ScAl₄N₅ in Imm2 was studied in N12, where its electron effective mass equals 0.53 electron masses. Within TASK, GaAl₇As₈ in Pmm2 (remark: doubtful) is found to have an electron effective mass of 0.33 electron masses. C₁₆F₈I₂ in P2₁/c (at 8 GPa) was studied in PBEsol+D3, where its electron effective mass equals 2.24 electron masses. Within r2SCAN meta-GGA, Sn₃Br₄I₂ in P3̄m1 (-2% biaxial strain in the (0001) plane) is found to have an electron effective mass of 0.51 electron masses. Within DFT (PBEsol), HgMg4S2Te3 in R3m is found to have an electron effective mass of 0.10 electron masses. Rb₂Ag₂ZrSe₄ in C222 was studied in DFT (PBEsol), where its electron effective mass equals 0.32 electron masses. Within r2SCAN+D4, indium gallium zinc oxide (InGaZnO₄) in R3m is found to have an electron effective mass of 0.22 electron masses. Experimentally, InGaZnO4 (R-3m) has an electron mass of 0.2 m_e (Seebeck coefficient against carrier density). Within r2SCAN meta-GGA, CsKS in Pnma is found to have an electron effective mass of 0.31 electron masses. LaYScAlO6 in R3 was studied in r2SCAN meta-GGA (remark: doubtful), where its electron effective mass equals 2.02 electron masses. Within mTASK, C₄H₄O₂ in P2₁ is found to have an electron effective mass of 2.44 electron masses. C₂N₂S in Cmce was studied in rVV10, where its electron effective mass equals 1.50 electron masses. Within DFT-LDA, 4H-GeC in P63mc (-1.5% uniaxial strain along [0001]) (remark: doubtful: the result may have an error that comes from the set-up or the analysis) is found to have an electron effective mass of 0.38 electron masses.